elpasolite K2LiAlF6: theory against experiment

### Volume
| source | value | notes |
|---|---|---|
| r²SCAN | 11.94 Å³/atom | calculated |
| GGA-PBEsol | 12 Å³/atom | calculated |
| PBE0 | 12.24 Å³/atom | calculated |
| r2SCAN+rVV10 | 11.7 Å³/atom | calculated |
| AFQMC on the volume (with the RPA's size correction and r2SCAN's curve) | 11.92 Å³/atom | calculated |
| optPBE-vdW | 12.46 Å³/atom | calculated |
| PET-MAD-S 1.6 (machine-learned potential) | 11.96 Å³/atom | calculated |
| r2SCAN0 | 11.73 Å³/atom | calculated |
| measured | 12.06 Å³/atom | diffraction |

### Lattice constant a
| source | value | notes |
|---|---|---|
| r²SCAN | 7.797 Å | calculated |
| measured | 7.842 Å | diffraction |
| measured | 7.865 Å | cubic elpasolite, high-pressure form |